Formula	Space group	Case	Functional	Volume [Å³ per atom]	observed
Sn₂Si₆C₇Ge	P3m1	-	GFN1-xTB (tight binding)	12.9	-
Y₂AlBN₄	Cm	-	r2SCAN+rVV10	13.1	-
SnSi₂	P3m1	-	LDA	23.7	-
YHg	Pm3̄m	+1% (001) biaxial strain	r²SCAN	25.7	unstrained YHg (Pm-3m): volume = 24.96 Å³/atom (diffraction)
rock-salt lanthanum phosphide	-	-	PBE+D3	27.2	volume = 27.18 Å³/atom (diffraction)
wurtzite AlP	P63mc	-1.2% biaxial strain in the (11-20) plane	r²SCAN	20.2	-
ordered In₀.₅Al₀.₅P₀.₅Sb₀.₅	P3m1	+0.75% (112̄0) biaxial strain	PET-OMAD-S (machine-learned potential)	27.4	-
Sr2HfSnO6	P4/mmm	at 2 GPa	PET-MAD-S 1.6 (machine-learned potential)	13.5	-
PbHgSe₂	P3m1	-	rVV10	35.3	-
HfPtSi	Pnma	+1% (001) biaxial strain	PBEsol	16.0	unstrained HfPtSi (Pnma): volume = 15.91 Å³/atom (diffraction)
Mo₄IrPt₃	Pmm2	-0.75% (001) biaxial strain	LDA	14.3	-
HfNb4N5	I4/mmm	-0.75% uniaxial strain along [001]	MACE-MPA-0 (machine-learned potential)	11.2	-
MgCuCrO₄	Pnma	-	PBE+U	11.1	-
CdSiN₂	R3m	-	PBEsol	12.1	-
GeBiSbTe₄	P2	-2.4% (001) biaxial strain	SevenNet-l3i5 (machine-learned potential)	33.2	-
Ag₂NiSe₂O₆	R3̄m	-	PBE+U	13.7	-
ordered Zr₀.₅Ti₀.₅O₂	Cmmm	+2% (001) biaxial strain	PET-MAD-S 1.6 (machine-learned potential)	11.9	-
Mn₃Fe₅	Cmm2	external pressure of 9 GPa	PET-OMat-S (machine-learned potential)	10.7	-
L12 ScPd₃	-	-	PBEsol	15.3	volume = 15.63 Å³/atom (diffraction)
VSi₄C₅	P3m1	-	PET-OMat-S (machine-learned potential)	10.7	-
cubic Heusler Mn₃Ga	-	non-spin-polarized	WC	11.2	-
orthorhombic bismuth trifluoride	-	+2% (001) biaxial strain	PET-OMAD-S+D3(BJ) (machine-learned potential)	13.4	unstrained BiF3 (Fm-3m): volume = 12.10 Å³/atom (295 K, diffraction)
ordered W₀.₅Mo₀.₅Ge₀.₅Si₁.₅	P4mm	-2% (001) biaxial strain	MACE-MPA-0 (machine-learned potential)	13.5	-
InSc₂N₃	Immm	external pressure of 6 GPa	MACE-MPA-0 (machine-learned potential)	11.5	-